Computed values

When unstrained NiMg2 (P6222) is measured, the volume is 17.25 Å³/atom (diffraction). hexagonal NiMg<sub>2</sub> [P6<sub>2</sub>22, no. 180] (+2.4% isotropic strain within the (10-10) plane) was studied in PET-OMAD-S (machine-learned potential), where its volume equals 17.2 Å³ per atom.
Pb<sub>2</sub>FeTaO<sub>6</sub> (lead iron tantalate) [Fm-3m, no. 225] (+1% [111] uniaxial strain) was studied in SevenNet-l3i5 (machine-learned potential) (remark: not the ground state), where its volume equals 13.2 Å³ per atom.
In experiments on LaZn (Pm-3m), the volume is 26.37 Å³/atom (diffraction). CsCl-type LaZn [Pm-3m] was studied in DFT-PBE, where its volume equals 26.7 Å³ per atom.
Within DFT-PBEsol, Al<sub>2</sub>InSb<sub>3</sub> [I-4m2, no. 119] is found to have a volume of 31.0 Å³ per atom.
Experiment gives K3Bi (P63/mmc) a volume of 45.17 Å³/atom (diffraction). Within DFT-r2SCAN, hexagonal potassium bismuthide [P6<sub>3</sub>/mmc, no. 194] is found to have a volume of 45.4 Å³ per atom.
In experiments on NdB6 (Pm-3m), the volume is 10.05 Å³/atom (diffraction). NdB<sub>6</sub> (neodymium hexaboride) [Pm-3m, no. 221] was studied in DFT-PBE, where its volume equals 10.1 Å³ per atom.
MgCdZn2O4 [P3m1] was studied in DFT (LDA), where its volume equals 12.5 Å³ per atom.
ordered Si<sub>0.5</sub>Ge<sub>0.3</sub>Sn<sub>0.2</sub> [R3m, no. 160] (+1.5% isotropic strain within the (0001) plane) was studied in DFT-PBE, where its volume equals 24.9 Å³ per atom.
Mg2AgPt [Fm-3m] (at 8 GPa) was studied in PET-OMAD-S (machine-learned potential), where its volume equals 15.2 Å³ per atom.
Cr<sub>2</sub>LiK<sub>3</sub>O<sub>8</sub> [P-3m1, no. 164] was studied in MACE-MPA-0 (machine-learned potential), where its volume equals 15.8 Å³ per atom.
CuNi<sub>2</sub>Co<sub>2</sub> [R-3m, no. 166] (-3% isotropic strain within the (0001) plane) was studied in DFT-PBEsol, where its volume equals 10.1 Å³ per atom.
Within PET-OMat-S (machine-learned potential), ordered CsBa<sub>1.5</sub>Sr<sub>1.5</sub> [R3m, no. 160] (+2% [0001] uniaxial strain) is found to have a volume of 68.1 Å³ per atom.
CuCo [P-6m2, no. 187] was studied in MEAM (force field), where its volume equals 11.5 Å³ per atom.
ordered In<sub>0.75</sub>Ga<sub>0.25</sub>As [R3m, no. 160] was studied in PET-OMat-S (machine-learned potential), where its volume equals 28.2 Å³ per atom.
Within DFT (LDA), scacchite (MnCl2) [R-3m] (remark: not the ground state) is found to have a volume of 20.6 Å³ per atom.
Within PBE+D3(BJ), AlVAs2I2 [Cm] is found to have a volume of 26.0 Å³ per atom.